Computed values

Formula & Symmetry & System & Method & K$_{0}$ [GPa] & experimental value \\
\hline
HfAs & Fm$\bar{3}$m & - & RPBE & 121 & - \\
CuGaCd & Pmmm & - & PET-OMAD-S (machine-learned potential) & 78 & - \\
HfZrRe$_{2}$Si$_{2}$ & Pm & - & SevenNet-0 (machine-learned potential) & 198 & - \\
L12 NbRh$_{3}$ & - & - & GGA-PBE & 253 & - \\
ScVC$_{2}$ & R$\bar{3}$m & - & PET-MAD-S 1.6 (machine-learned potential) & 225 & - \\
NaLiAg$_{2}$Se$_{2}$ & P4mm & - & GGA-PBEsol & 43 & - \\
GeSi$_{11}$ & Cm & - & PET-MAD-S 1.6 (machine-learned potential) & 86 & - \\
PtHgIn & P3m1 & ordered, space group P3m1, 67% unlike pairs & PET-MAD-S 1.6 (machine-learned potential) & 93 & - \\
AgMo$_{3}$ & R$\bar{3}$m & - & EAM (force field) & 210 & - \\
TiMo$_{3}$N$_{4}$ & P2/m & - & SevenNet-l3i5 (machine-learned potential) & 308 & - \\
hafnium germanate (HfGeO$_{4}$) & P2$_{1}$/c & - & MACE-MPA-0 (machine-learned potential) & 185 & HfGeO4 (I41/a): bulk modulus 242 GPa (high-pressure angle-dispersive powder X-ray diffraction) \\
EuTlSSe & R3m & - & MACE-MPA-0 (machine-learned potential) & 30 & - \\
Ni$_{7}$Ge$_{2}$Si$_{2}$ & P3m1 & - & PET-OMat-S (machine-learned potential) & 175 & - \\
BiGa$_{3}$N$_{4}$ & Pm & - & PET-MAD-S 1.6 (machine-learned potential) & 145 & - \\
antiperovskite La$_{3}$PbC & - & - & PET-MAD-S 1.6 (machine-learned potential) & 65 & - \\
graphite (carbon) & P6$_{3}$/mmc & - & rVV10 & 156 & bulk modulus 35.8 GPa (graphite, single crystal, 298 K, Reuss value from single-crystal elastic constants) \\